With HSE, we obtain for trigonal Mn2Ga2S5 (P-3m1, no. 164) a calculated smallest direct gap of 1.79 eV. Experimentally, it has a smallest direct gap of 1.92 eV (powder, diffuse reflectance).

With r²SCAN+rVV10, with faces that a learned potential relaxed and DFT didn't, we obtain for monoclinic SbP (P2/m, no. 10) a formation energy of a 5 nm nanoparticle from MLIP-relaxed slabs (no DFT relaxation) of 0.167 eV atom⁻¹.

With r²SCAN, we obtain for tetragonal Nb2MoGe (P42/mmc, no. 131) a D_calc of 9.04 g cm⁻³, an E_hull (compound itself excluded from the hull) of 69 meV atom⁻¹, a cohesion energy of 5.91 eV atom⁻¹ and a density of states at the Fermi level of 0.46 per eV per atom.

Calculations on tetragonal Ba5Hg3O (111) (P4/mmm, no. 123) with r²SCAN+rVV10 yield a γ_surf of 0.5 J/m^2.

With GGA-PBEsol, we obtain for orthorhombic BaCe4O6 (Cmcm, no. 63) a K_0 of 122 GPa.

With r²SCAN, we obtain for Sc6Ni8Zn15 (Fm-3m) a formation energy from the elements of -0.4 eV atom⁻¹.

Calculations on triclinic Bi14WO24 (-111) (P1, no. 1) with r²SCAN yield a γ_surf of 0.2 J/m^2.

Calculations on a H_i center in tetragonal Be2TeSe (I-42d, no. 122) with r²SCAN, against HSE06's band edges yield a donor depth below E_c of 1.83 eV, a trap depth of the deepest defect level, relative to the nearest band edge of 1.13 eV, an acceptor energy level E_A measured from the top of the valence band of 1.13 eV and a ΔE_form(H_i, q = +1) at the VBM of 1.28 eV.